Simulation summary

formula  space group  case  functional  remark  result  lab value
InAlO3  Pm-3m  -  revPBE  -  density of states within about 0.2 eV of the Fermi level 0.274 states/eV per atom  -
ErCr4Al8  I4/mmm  -  DFT (PBE)  -  energy of formation -0.21 eV/atom  -
TiVCSn  P3m1  -  PET-OMat-S (machine-learned potential)  -  elastic constant C11 125.7 GPa; elastic constant C12 84.24 GPa; elastic constant C13 63.85 GPa; elastic constant C33 224.4 GPa; elastic constant C44 -60.44 GPa  -
monoclinic scandium aluminate (ScAlO3)  C2/m, no. 12  -  rigid-ion Morse (force field)  -  lowest optical phonon at the zone centre (negative if imaginary) 118.3 cm⁻¹  -
orthorhombic NaLi3H4  Pmmm, no. 47  +1.5% (100) biaxial strain, out-of-plane dimension fixed  mBJ  -  mean electron mass 0.54 m_e  -
rhombohedral CuTaO3  R-3c, no. 167  -  DFT (PBEsol)  doubtful  hole mass (harmonic mean over directions) 2.165 m_e  -
tetragonal Li3Cr2Zn3  P4mm, no. 99  -  DFT (PBE)  -  volume 15.8 Å³/atom  -
hexagonal HfZrN2  P-6m2, no. 187  -  DFT (PBE)  -  density of states within about 0.2 eV of the Fermi level 0.748 states/eV per atom; mean Fermi velocity 3.057 10⁵ m/s  -
cuprite (copper(I) oxide)  -  -  DFT (PBEsol)  -  volume 12.6 Å³/atom  volume = 12.96 Å³/atom (diffraction)
cubic indium fluoride (InF3)  Pm-3m, no. 221  at the lattice parameters of ScF3  DFT (PBEsol)  -  Poisson's ratio (Hill average) 0.379  -
trigonal Ag2CeAs2  P-3m1, no. 164  -1.5% (10-10) biaxial strain, out-of-plane dimension fixed  DFT (PBE)  -  computed band gap 0.40 eV  -
orthorhombic yttrium niobate (YNbO4)  Cmmm, no. 65  under an applied pressure of 4.5 GPa  MACE-MPA-0 (machine-learned potential)  without LO-TO splitting  top optical phonon 767 cm-1  YNbO4 (M fergusonite (monoclinic), C2/c) at ambient pressure: highest zone-centre phonon = 815 cm⁻¹ (powder, Raman-active modes only, Raman spectroscopy)
PtCu4Al2  R3m  -  DFT (PBEsol)  -  volume 13.2 Å³/atom  -
trigonal InGa3N4  P3m1, no. 156  -3% uniaxial strain parallel to [0001]  DFT (PBEsol)  -  volume 12.2 Å³/atom  -
trigonal WMoS3Se  P3m1, no. 156  biaxial ε_∥ = -1.2%, (0001) plane  LAK  -  mean electron mass 0.54 m_e  -
Zr2Se3S  -  sheet  LAK  doubtful: it includes the strain energy of another functional's geometry  energy of formation -1.54 eV/atom  -
trigonal GaAlN2  P3m1, no. 156  -2.25% uniaxial strain parallel to [11-20]  DFT-LDA  without LO-TO splitting  top optical phonon 723 cm-1  -
RuPtNiSi6  P3m1  -  MACE-MPA-0 (machine-learned potential)  -  volume 15.1 Å³/atom  -
cubic rhenium ditelluride (ReTe2)  Pa-3, no. 205  -  HSE06 hybrid DFT  -  computed band gap 0.00 eV  -
monoclinic Nb2V2CN3  Cm, no. 8  -1% uniaxial strain parallel to [001]  DFT (PBEsol)  -  density of states within about 0.2 eV of the Fermi level 0.456 states/eV per atom  -
rock-salt ZrN  Fm-3m  -  DFT (PBE)  -  density of states within about 0.2 eV of the Fermi level 0.337 states/eV per atom; mean Fermi velocity 10.17 10⁵ m/s; shear modulus (Hill average) 146.5 GPa; Young's modulus (Hill average) 367.6 GPa; elastic constant C11 525.2 GPa; elastic constant C12 112.3 GPa  shear modulus = 159 GPa (NaCl type), Young's modulus = 510 GPa (fcc), C11 = 471 GPa (295 K, neutron scattering), C12 = 88 GPa (rock salt)
cubic lutetium dihydride  -  +1% (111) biaxial strain, out-of-plane dimension fixed  DFT (PBE)  -  density of states within about 0.2 eV of the Fermi level 0.194 states/eV per atom; mean Fermi velocity 7.161 10⁵ m/s; energy relative to the unstrained cell 1.598 meV/atom; mean in-plane stress, positive in tension 2.316 GPa  -
B20 cobalt monosilicide  -  -  revPBE  -  energy of formation -0.55 eV/atom  formation enthalpy = -24 kcal/mol (FeSi type)
cubic MgZnAl4O8  F-43m, no. 216  -3% uniaxial strain parallel to [001]  MACE-MPA-0 (machine-learned potential)  -  volume 9.7 Å³/atom  -
trigonal MgMnTe2  P3m1, no. 156  at the lattice parameters of MgZnTe2  DFT (PBEsol)  -  lowest optical phonon at the zone centre (negative if imaginary) 27.86 cm⁻¹  -
trigonal GeIn2Sb2Te7  P3m1, no. 156  at the lattice parameters of GeBi2Sb2Te7  HSE06 hybrid DFT  -  computed band gap 0.41 eV  -
orthorhombic W2TiVO8  Immm, no. 71  -  DFT (PBE)  not the ground state; without LO-TO splitting  top optical phonon 716 cm-1  -
monoclinic SnWO5  Cc, no. 9  -1% uniaxial strain parallel to [010]  DFT (PBEsol)  doubtful  hole mass (harmonic mean over directions) 5.787 m_e  -
rhombohedral AlGaO3  R3c, no. 161  biaxial ε_∥ = +2.4%, (0001) plane  WC  -  hole mass (harmonic mean over directions) 2.124 m_e  -
cubic perovskite lead metastannate  Pm-3m, no. 221  -  PET-OMat-S (machine-learned potential)  -  volume 14.1 Å³/atom  PbSnO3 (Fd-3m): volume = 15.39 Å³/atom (diffraction)
hexagonal close-packed tantalum  -  -  MACE-MPA-0 (machine-learned potential)  -  lowest optical phonon at the zone centre (negative if imaginary) -66.13 cm⁻¹  -
cubic Fe3NiSi  P213, no. 198  biaxial ε_∥ = +2.4%, (001) plane  DFT (PBEsol)  -  density of states within about 0.4 eV of the Fermi level 0.928 states/eV per atom; spin polarisation near the Fermi level -29.71 %; largest spin moment on one atom 2.212 μB; energy relative to the unstrained cell 12.11 meV/atom; mean in-plane stress, positive in tension 7.201 GPa  -